Computed values

Compound & Symmetry & Case & Method & Remark & Result & measured \\
\hline
V$_{2}$MoRe & Fm-3m & (111) slab & r2SCAN meta-GGA & - & surface energy per unit area 3.52 J m⁻² & - \\
Pr$_{3}$Pd$_{4}$Ge$_{4}$ & Immm & (121) slab & r2SCAN meta-GGA & - & WF 3.62 eV & - \\
LuAuO$_{2}$ & R-3m & - & r2SCAN meta-GGA & - & ΔH$_{f}$ -2.42 eV per atom & - \\
BaY2F8 & C2/m & - & HSE06 hybrid DFT & - & calculated VBM–CBM gap 9.50 eV & - \\
La2SnTe & I41/amd & (105) surface & r2SCAN meta-GGA & - & surface energy per unit area 0.72 J m⁻² & - \\
LiY$_{4}$Zn$_{3}$ & I4/mmm & (100) slab & r2SCAN meta-GGA & - & surface energy per unit area 1.10 J m⁻² & - \\
TbPdIn & P-62m & - & r2SCAN+rVV10 & - & V/N 21.4 Å^3/atom & - \\
Nb$_{2}$VC$_{2}$ & R-3m & (01-15) slab & r2SCAN meta-GGA & - & surface energy per unit area 2.04 J m⁻² & - \\
NaBaCa & Imma & - & r2SCAN+rVV10 & - & mass density 2.26 g/cm3; energy relative to the most stable decomposition products 34 meV per atom; cohesive energy E$_{c}$ 1.84 eV per atom; total density of states (TDOS) at E$_{F}$ 0.73 per eV per atom & - \\
wolframite indium tantalate & P2/c & - & r2SCAN meta-GGA & - & ion-clamped dielectric constant 4.49; lowest optical phonon frequency at Γ 108 cm^-1; wavenumber of the highest vibrational mode at the Brillouin zone center with TO–LO splitting 820 cm^-1 & - \\
ScMo$_{2}$O$_{6}$ & P-1 & - & r2SCAN+U+rVV10 & - & shear modulus 96 GPa; Young's modulus 252 GPa & - \\
tricobalt boride (Co$_{3}$B) & Pnma & (010) slab & r2SCAN meta-GGA & - & surface energy per unit area 2.85 J m⁻² & - \\
Y$_{5}$Sb$_{3}$ & P6$_{3}$/mcm & - & r2SCAN meta-GGA & - & ΔH$_{f}$ -1.09 eV per atom & formation enthalpy = -888.4 kJ/mol (powder, high-temperature direct synthesis calorimetry) \\
tetragonal WSi2 & I4/mmm & (101) surface & r2SCAN meta-GGA & on (101), nearest to Si, at a higher saddle than the lowest, with the bond at 1.22 Å & DFT-r2SCAN transition-state energy for bond cleavage in CO$_{2}$ 0.71 eV & - \\
olivine-type Mg$_{2}$GeS$_{4}$ & - & - & HSE06 hybrid DFT & - & calculated lowest direct bandgap 3.61 eV; calculated electronic band gap E$_{g}$ with SOC included 3.49 eV & - \\
HfAl$_{4}$C$_{4}$ & P-3m1 & zinc in an interstitial position & r2SCAN meta-GGA & - & interstitial zinc binding energy -1.76 eV; intercalation voltage for one added Zn atom -0.88 V; ΔV on adding one Zn atom 8.6 Å^3; M$_{tot}$(host cell + one Zn atom) − M$_{tot}$(host cell) 0.00 Bohr magnetons & - \\
TmAgS$_{2}$ & I4$_{1}$md & - & a fit to the RPA's screening (on r2SCAN's bands) & - & inverse screening length 1.31 Å⁻¹ & - \\
Nb$_{3}$MoO$_{8}$ & Cm & (001) slab & r2SCAN+U+rVV10 & - & surface energy per unit area 1.00 J m⁻² & - \\
Ga$_{3}$AlP$_{4}$ & I-42m & silicon-on-phosphorus substitution & the study of a defect (r2SCAN, against HSE06's band edges) & - & defect formation energy E$_{f}$ (E$_{F}$ at midgap, most favorable chemical potentials) 0.77 eV & - \\
YPdSn & Pnma & - & r2SCAN+rVV10 & - & shear modulus 44 GPa; Young's modulus 116 GPa & - \\
Ba$_{2}$CdTe$_{3}$ & Pnma & (001) slab & r2SCAN+rVV10 & - & surface energy per unit area 0.44 J m⁻² & - \\
HfNi4As2 & P42/mnm & - & r2SCAN meta-GGA & - & bulk modulus K 191 GPa & - \\
Ta$_{4}$MoAs$_{4}$ & I4/m & - & DFT (PBEsol) & - & total magnetic moment per atom 0.00 μB/atom & - \\
CaTiMo(AsO$_{4}$)$_{3}$ & R3c & - & r2SCAN+U & - & shear modulus 44 GPa; Young's modulus 116 GPa & - \\